DFT results

With r2SCAN+rVV10, we obtain for Y2AlBN4 (space group Cm) a computed VBM–CBM gap of 2.11 eV.

Calculations on zinc-blende GaP (space group F-43m) with GGA-PBEsol yield a computed VBM–CBM gap of 1.45 eV. Experiment gives it a band gap of 2.27 eV (zincblende, 300 K).

With HSE06@PBE, we obtain for CdZrO2Br2 (space group P4mm) (at 4 GPa) a computed VBM–CBM gap of 2.86 eV.

With TPSS, we obtain for In5GaPAs5 (space group P3m1) (-1.5% biaxial strain in the (0001) plane) a computed VBM–CBM gap of 0.00 eV.

Calculations on MnO (space group R-3m) with PBEsol+U yield a computed VBM–CBM gap of 1.70 eV. When MnO (manganosite, Fm-3m) is measured, the band gap is 3.6 eV.

Calculations on anatase TiO2 (space group I41/amd) with PBE0 yield a computed VBM–CBM gap of 4.31 eV. When it is measured, the band gap is 3.2 eV (anatase).

Calculations on TiCrN2 (space group P4/mmm) with LDA yield a computed VBM–CBM gap of 0.00 eV.

Calculations on Al2NP (space group P3m1) (+2% biaxial strain in the (11-20) plane, other dimensions held) with PBE+D3(BJ) yield a computed VBM–CBM gap of 0.00 eV.

With GGA-PBEsol, we obtain for ordered Sn0.5Ge0.4Si0.1 (space group R3m) a computed VBM–CBM gap of 0.00 eV.

Calculations on ordered Sc0.25Al0.75N (space group P-43m) with GW (G0W0@PBE) yield a computed VBM–CBM gap of 4.39 eV.

With PBE+D3(BJ), we obtain for chalcopyrite LiInS2 a computed VBM–CBM gap of 2.21 eV. In the lab, LiInS2 (orthorhombic, Pna21) shows a band gap of 3.57 eV.

With HSE06@PBE, we obtain for a two-dimensional structure of ordered Hf0.5Zr0.5S2 (+2.4% uniaxial strain along a shortest lattice vector) a computed VBM–CBM gap of 2.07 eV.